Simulation summary

1. orthorhombic Sr-Li-Ni compound SrLi2Ni (No. 63): HSE volume 22.6 Å³/atom
2. MnAl (Pm-3m), +0.8% biaxial strain in the (001) plane: MS1 volume 13.7 Å³/atom
3. orthorhombic ordered Sc4As0.5P0.5Bi3 (No. 71): SevenNet-l3i5 (machine-learned potential) volume 25.6 Å³/atom
4. tetragonal Mo-Rh-Sn compound MoRh6Sn (No. 123), (001)-plane biaxial strain: +2%: r²SCAN volume 14.9 Å³/atom
5. Ag8CuBi3 (P3m1): HSE volume 21.2 Å³/atom
6. cubic CsPbBr3 (Pm-3m): SevenNet-0 (machine-learned potential) volume 43.4 Å³/atom; vs experimental value: volume 40.45 Å³/atom (diffraction)
7. hexagonal CS2 (No. 194), at a pressure of 1.5 GPa: rVV10 volume 13.9 Å³/atom
8. hexagonal Co-Rh-Ni compound Co4RhNi (No. 187): PET-OMat-S (machine-learned potential) volume 11.5 Å³/atom
9. triclinic C7H7FO4 (No. 2): rVV10 volume 9.5 Å³/atom
10. orthorhombic iridium copper oxide (IrCuO4) (No. 65): GGA-PBEsol (remark: doubtful) volume 10.2 Å³/atom
11. W3S5Se (P3m1): GFN1-xTB (tight binding) (remark: doubtful: it relaxed to a cell whose proportions differ from the given one's by over 8%) volume 17.2 Å³/atom
12. orthorhombic W-Ir-Pt-Ag compound W4Ir2PtAg (No. 25), (001)-plane biaxial strain: +0.5%: PET-MAD-S 1.6 (machine-learned potential) volume 15.3 Å³/atom
13. monoclinic lutetium gallium chloride (LuGaCl6) (No. 5): PET-MAD-S 1.6+D3(BJ) (machine-learned potential) volume 25.4 Å³/atom
14. Ag5Al2 (I4/mmm): HSE volume 16.8 Å³/atom
15. monoclinic ordered ReSi0.5Ge0.5 (No. 4): SevenNet-0 (machine-learned potential) volume 14.5 Å³/atom
16. orthorhombic Pd-Cu compound Pd5Cu (No. 65), (001)-plane biaxial strain: +1.5%: MEAM (force field) volume 14.2 Å³/atom
17. hexagonal neodymium rhodium germanide (NdRh6Ge4) (No. 187), at a pressure of 12 GPa: r²SCAN volume 14.8 Å³/atom
18. FeCo8 (I4/mmm), +2% uniaxial strain along [110]: SevenNet-l3i5 (machine-learned potential) volume 11.1 Å³/atom
19. orthorhombic ruthenium aluminum germanide (Ru4Al5Ge) (No. 65): rMS-RPBEl volume 13.7 Å³/atom
20. cubic tin sulfide (SnS2) (No. 227), at a pressure of 1 GPa: GGA-PBEsol volume 22.6 Å³/atom
21. tetragonal Pt-Co-Al compound PtCo3Al4 (No. 123): PET-OMat-S (machine-learned potential) volume 12.4 Å³/atom
22. MnP-type PdSi (No. 62), at a pressure of 4.5 GPa: optPBE-vdW volume 14.9 Å³/atom; vs experimental value: PdSi (Pnma) at ambient pressure: volume 14.51 Å³/atom (diffraction)
23. tetragonal ordered Sn0.3Ge0.7 (No. 119): GFN1-xTB (tight binding) volume 26.8 Å³/atom
24. Au2Ag6Bi (Immm): HSE volume 19.0 Å³/atom